First-principles data

Compound; Symmetry; System; measured; Theory; Volume [Å³/atom]
orthorhombic PtCu; Cmmm; -; -; DFT-PBEsol; 13
triclinic FeRh2S4; P-1; under uniaxial strain of -1% in the [001] direction; -; DFT-r2SCAN; 17
alpha-CF4; C2/c; +1% biaxial strain in the (001) plane; unstrained CF4 (C2/c): volume 13.28 Å³/atom (diffraction); r2SCAN+rVV10; 12
In4GaN5; I-4; -; -; DFT-r2SCAN; 15
trigonal SrZrTeO6; P312; at 9 gigapascals; -; MACE-MPA-0 (machine-learned potential); 14
KAlO2; Pbca; -; volume 14.35 Å³/atom (300 K, diffraction); r2SCAN+rVV10; 14
Ti2WRuN4; P-6m2; -; -; SevenNet-l3i5 (machine-learned potential); 11
monoclinic Bi2InO4F; C2/m; (001)-plane biaxial strain: +1.6%; -; MACE-MPA-0 (machine-learned potential); 15
tetragonal Mg5RhCu; P4/mmm; -; -; DFT-r2SCAN; 19
Ru2SiGe; Fm-3m; -; -; DFT-r2SCAN; 13
monoclinic CsAgAu2Se2; C2/m; C2/m ordered phase, 67% dissimilar pairs; -; SevenNet-l3i5 (machine-learned potential); 35
hexagonal MgHf2B6; P6/mmm; -; -; DFT-r2SCAN; 10